Crystal	Space group	Functional	Remark	Result	measured
CsScTe2	P6_3/mmc	r2SCAN+rVV10	-	formation energy per atom -1.49 eV per atom	-
Hf3Tc3GaGe2	P-62m	r²SCAN	-	formation energy per atom -0.68 eV per atom	-
K2TeSe2	Cmc2_1	r²SCAN	-	ε_∞ 6.98; frequency of the lowest Γ-point optical mode 54 cm⁻¹; max. Gamma-point phonon frequency (incl. LO/TO splitting) 218 cm⁻¹	-
CuMgS4	P2_1/c	r²SCAN	-	magnetic moment 0.00 μ_B/atom	-
KPS3	R3c	r2SCAN+rVV10	-	crystallographic density D_x 1.99 g/cc; formation energy with respect to competing phases 85 meV atom⁻¹; cohesive energy E_c 3.45 eV per atom	-
SrAl2H2	P-3m1	r²SCAN	-	magnetic moment 0.00 μ_B/atom	-
SbAsO3	Pna2_1	r2SCAN+rVV10, at 0 K, by one route	-	spontaneous electric polarisation (P_s) 65.3 μC/cm2	-
ZnMoO4	Fd-3m	r²SCAN	-	CBM effective mass 4.21 m₀	-
BaLaAgCl6	P3	r2SCAN, of the electrons alone	-	birefringence δ 0.022; refractive index (RI) 1.901	-
GdCo4B4	P4_2/nmc	r²SCAN	-	maximum local magnetic moment 6.96 μ_B; saturation magnetization 1.28 T; abs((N_↑ − N_↓)/(N_↑ + N_↓)) at E_F 63 %; energy change from FM to the most stable non-FM ordering 6 meV per magnetic atom	-
orthorhombic Y2TiO5	-	HSE06	without LO-TO splitting	highest optical phonon frequency at Γ 880 cm⁻¹	-
YThS2	R-3m	PBEsol	-	electrical resistivity due to phonon scattering at 300 K along the least resistive direction 11.89 μΩ·cm; ratio of the largest to the smallest principal resistivity 1.03; electrical resistivity of a square nanowire 8 nm wide at 300 K 24.1 μΩ·cm	-
PbO (plumbous oxide)	C2/c	r2SCAN+rVV10	-	crystallographic density D_x 9.73 g/cc; formation energy with respect to competing phases 17 meV atom⁻¹; cohesive energy E_c 4.23 eV per atom	PbO (phase not stated): density = 9.21 g/cm³, cohesive energy = 661.5 kJ/mol (standard enthalpy of atomisation at 298 K)
Pt2Al3	P-3m1	phonons alone in r2SCAN, at 300 K	-	electron mean free path λ at 300 K (r2SCAN) 30.9 nm	-
Ba2Sn	Pnma	r²SCAN	-	crystallographic density D_x 4.90 g/cc; formation energy with respect to competing phases -64 meV atom⁻¹; cohesive energy E_c 3.21 eV per atom	-
Pd2PtH2	Imm2	r²SCAN	-	V/N 10.5 Å^3/atom	-
TlCu4S3	P4/mmm	r²SCAN	-	crystallographic density D_x 6.58 g/cc; formation energy with respect to competing phases 6 meV atom⁻¹; cohesive energy E_c 3.62 eV per atom; DOS at E_F 0.45 per eV per atom	-
ZnWN2	R3m	r2SCAN+rVV10	-	electron effective mass for density of states calculations 1.80 m₀; minimum directional electron effective mass 0.28 m₀; m*_e along the heaviest axis 0.72 m₀; splitting between the lowest and next conduction bands at the conduction band minimum 2.22 eV; density of states effective mass of holes m_dh 0.52 m₀; m_h* along the lightest direction 0.46 m₀	-
vacancy-ordered double perovskite rubidium hexabromoplatinate(IV)	Fm-3m	r2SCAN+rVV10	-	crystallographic density D_x 5.07 g/cc; formation energy with respect to competing phases -129 meV atom⁻¹; cohesive energy E_c 3.04 eV per atom	-
TeO2 (tellurium(IV) oxide)	P2_1/c	optB86b-vdW	-	V/N 15.3 Å^3/atom	TeO2 (P41212): volume = 14.66 Å³/atom (diffraction)
MgHgCd	Amm2	r²SCAN	-	crystallographic density D_x 8.86 g/cc; formation energy with respect to competing phases 36 meV atom⁻¹; cohesive energy E_c 1.20 eV per atom; DOS at E_F 0.29 per eV per atom	-
Rb3TaO4	P-1	r2SCAN+rVV10	-	ε(0) 6.6	-
Li2PbSn	I4/mmm	r²SCAN	-	V/N 21.8 Å^3/atom	-
AuCl	I41/amd	HSE06	-	calculated VBM–CBM gap 2.29 eV	-